Simulation summary

Crystal & Space group & Case & Theory & Remark & Result & observed \\
\hline
β-carborundum & - & -3% uniaxial deformation along [001] & GFN1-xTB (tight binding) & - & volume 11.1 A^3/atom & unstrained SiC (F-43m): volume = 10.35 Å³/atom (diffraction) \\
MgKP & P4/nmm & - & DFT (PBEsol) & - & theoretical density 2.131 g cm⁻³; mean nearest-neighbor separation 2.877 Å; unit cell dimension a 4.422 Å; lattice parameter c 7.523 Å; mean distance between the phosphorus site and the 4 closest atoms 2.625 Å & a = 4.446, c = 7.544 Å \\
wurtzite aluminium nitride & P6$_{3}$mc & - & PBEsol on HSE06 bands + SOC & - & 300 K ab-plane hole mobility μ$_{h}$ 26.85 cm²/Vs; hole drift mobility μ$_{p}$ (∥ c, T = 300 K) 153.9 cm²/Vs; average hole mobility in the strained plane at 300 K 90.38 cm²/Vs; hole mobility perpendicular to the strained plane at 300 K 26.85 cm²/Vs & hole mobility = 14 cm²/(V s) (298 K), hole mobility = 14 cm²/(V s) (wurtzite, highest value) \\
Nowotny–Juza lithium zinc phosphide & - & -1.5% uniaxial deformation along [001] & GW (G0W0@PBEsol) & - & computed lowest direct bandgap 2.368 eV & - \\
dialuminum trisulfide (Al$_{2}$S$_{3}$) & R-3c & - & DFT (PBEsol) & without LO-TO splitting & highest Γ-point phonon frequency 411 cm-1 & - \\
alpha-germanium(II) telluride & R3m & - & rSCAN & - & volume 27.9 A^3/atom & GeTe (Fm-3m): volume = 26.81 Å³/atom (diffraction) \\
rock salt stannous telluride & Fm-3m & - & DFT (PBEsol) & - & volume 30.9 A^3/atom & volume = 31.11 Å³/atom (diffraction) \\
Zn$_{2}$CdSe$_{3}$ & I-4m2 & - & DFT (PBEsol) & - & G$_{VRH}$ 22.96 GPa; E$_{Hill}$ 61.16 GPa; elastic stiffness constant C$_{11}$ 96.99 GPa; elastic stiffness constant C$_{12}$ 31.90 GPa; elastic stiffness constant C$_{13}$ 51.31 GPa & - \\
Sc2GaN3 & P-3m1 & - & PET-OMAD-S (machine-learned potential) & - & volume 10.6 A^3/atom & - \\
B32 GaLi & - & -2% equibiaxial strain in (001) & DFT (PBE) & - & volume 15.3 A^3/atom & unstrained GaLi (Fd-3m): volume = 14.67 Å³/atom (diffraction) \\
2H-SiGe & - & -1.6% equibiaxial strain in (0001) & DFT (PBEsol) & - & elastic stiffness constant C$_{33}$ 202.0 GPa; elastic stiffness constant C$_{44}$ 44.99 GPa; strain energy per atom 7.396 meV per atom; average in-plane stress (tensile positive) -3.492 GPa; Hill-averaged Poisson ratio 0.236; speed of sound (longitudinal, polycrystalline) 6.458 km s⁻¹ & - \\
Cu$_{5}$Ca & P6/mmm & - & PET-OMAD-S (machine-learned potential) & - & G$_{VRH}$ 44.40 GPa; E$_{Hill}$ 115.8 GPa; elastic stiffness constant C$_{11}$ 144.1 GPa; elastic stiffness constant C$_{12}$ 65.43 GPa; elastic stiffness constant C$_{13}$ 71.57 GPa; elastic stiffness constant C$_{33}$ 187.2 GPa & - \\
GaAlSb2 & P-4m2 & - & PBEsol+D3(BJ) & - & volume 28.1 A^3/atom & - \\
AlGaBAs$_{3}$ & P3m1 & +2% equibiaxial strain in (11-20) & DFT-LDA & - & strain energy per atom 9.206 meV per atom; average in-plane stress (tensile positive) 3.669 GPa & - \\
RhAl & R-3m & - & DFT (PBEsol) & - & compression modulus 213 GPa & - \\
Al$_{4}$As$_{3}$P & P-43m & - & GW (G0W0@PBE) & - & computed energy band gap 1.89 eV & - \\